Computed values

[MS2] TaReS₂Te₂ (space group No. 187): DOS near E_F (about ±0.2 eV) = 0.569 states/eV per atom
[GGA-PBEsol] Ti6GaPb (space group P-6m2), at 8 GPa (remark: doubtful): DOS near E_F (about ±0.2 eV) = 0.794 states/eV per atom
[GGA-PBEsol] TiCoAl₂ (space group No. 139): DOS near E_F (about ±0.2 eV) = 0.821 states/eV per atom, average Fermi velocity = 1.953 10⁵ m/s, spin polarisation near the Fermi level = 65.42 %, largest single-site spin moment (m_max) = 0.670 Bohr magnetons
[DFT-LDA] V₂CSi (space group No. 166), same cell size and shape as Ta₂CSi: DOS near E_F (about ±0.2 eV) = 1.157 states/eV per atom, average Fermi velocity = 2.630 10⁵ m/s
[SCAN] Hg₂BiBr (space group No. 156): DOS near E_F (about ±0.2 eV) = 0.392 states/eV per atom, average Fermi velocity = 6.170 10⁵ m/s
[GGA-PBEsol] ordered Ba₀.₅Sr₀.₅RuO₃ (space group No. 225), -1.5% (111) biaxial strain, out-of-plane dimension fixed: DOS near E_F (about ±0.2 eV) = 0.585 states/eV per atom, spin polarisation near the Fermi level = 5.96 %, largest single-site spin moment (m_max) = 0.686 Bohr magnetons, E(ε) − E(0) = 8.175 meV atom⁻¹, mean in-plane stress σ_∥ (positive = tensile) = -6.648 GPa
[GGA-PBE] Bi₂FeAlO₆ (space group No. 123): DOS near E_F (about ±0.2 eV) = 0.324 states/eV per atom, spin polarisation near the Fermi level = -57.69 %
[GGA-PBEsol] ZrWS₄ (space group No. 187), +2% (0001) biaxial strain (remark: doubtful: the average over energy may be far from the value at the Fermi level itself, and can even change the other way): DOS near E_F (about ±0.2 eV) = 0.201 states/eV per atom
[GGA-PBEsol] MoAg₆ (space group No. 225) (remark: doubtful): DOS near E_F (about ±0.2 eV) = 0.507 states/eV per atom, largest single-site spin moment (m_max) = 2.753 Bohr magnetons
[GGA-PBEsol] Co₂NiSi₆ (space group No. 164), -1.5% (0001) biaxial strain, out-of-plane dimension fixed: DOS near E_F (about ±0.2 eV) = 0.209 states/eV per atom, E(ε) − E(0) = 8.510 meV atom⁻¹, mean in-plane stress σ_∥ (positive = tensile) = -7.482 GPa
[GGA-PBE] CdIn (space group No. 59): DOS near E_F (about ±0.2 eV) = 0.429 states/eV per atom
[WC] YAlAs₂ (space group No. 123), same cell size and shape as ScAlAs₂ (remark: doubtful): DOS near E_F (about ±0.2 eV) = 0.209 states/eV per atom
[PW91] HfCoGa₅ (space group No. 123), -0.5% (001) biaxial strain: DOS near E_F (about ±0.2 eV) = 0.383 states/eV per atom
[AM05] Pb₃Ge₂Si (space group No. 156): DOS near E_F (about ±0.2 eV) = 0.155 states/eV per atom
[r2SCAN meta-GGA] L10 NiFe (space group P4/mmm), +3.6% shear strain between [110] and [001]: DOS near E_F (about ±0.2 eV) = 0.591 states/eV per atom, average Fermi velocity = 5.251 10⁵ m/s, spin polarisation near the Fermi level = -56.67 %, largest single-site spin moment (m_max) = 2.908 Bohr magnetons, E(ε) − E(0) = 4.959 meV atom⁻¹, shear stress σ_s = 4.254 GPa [experiment: unstrained NiFe (alloy, Fm-3m): ordered moment = 2.6 μB (for Fe, neutron diffuse scattering)]
[rev-vdW-DF2] ordered Hf₀.₅Ti₀.₅NbSi₂ (space group No. 6), -0.75% (100) biaxial strain: DOS near E_F (about ±0.2 eV) = 0.480 states/eV per atom
[GGA-PBEsol] beta′-AgZn (space group No. 221): DOS near E_F (about ±0.2 eV) = 0.251 states/eV per atom, average Fermi velocity = 13.97 10⁵ m/s
[r2SCAN meta-GGA] rhombohedral Sb (space group No. 166), +2% (0001) biaxial strain (remark: doubtful): DOS near E_F (about ±0.2 eV) = 0.050 states/eV per atom
[GGA-PBEsol] Pb₂TiRuO₆ (space group No. 25), same cell size and shape as Ba₂TiRuO₆: DOS near E_F (about ±0.2 eV) = 0.382 states/eV per atom
[GGA-PBE] MnPtAlSn (space group No. 216): DOS near E_F (about ±0.2 eV) = 0.563 states/eV per atom, average Fermi velocity = 3.008 10⁵ m/s, spin polarisation near the Fermi level = -35.90 %, largest single-site spin moment (m_max) = 3.503 Bohr magnetons
[DFT-LDA] NbSiC₂ (space group No. 186): DOS near E_F (about ±0.2 eV) = 0.407 states/eV per atom
[vdW-DF] HfPt₂Se₆ (space group No. 164), under uniaxial strain of +1% in the [11̄00] direction: DOS near E_F (about ±0.2 eV) = 0.115 states/eV per atom
[WC] Sc₂Nb₂CN₃ (space group No. 166): DOS near E_F (about ±0.2 eV) = 0.324 states/eV per atom
[GGA-PBE] Ba₂Mn₃As₂O₂ (space group No. 139), same cell size and shape as Ba₂Zn₃As₂O₂ (remark: doubtful): DOS near E_F (about ±0.2 eV) = 0.649 states/eV per atom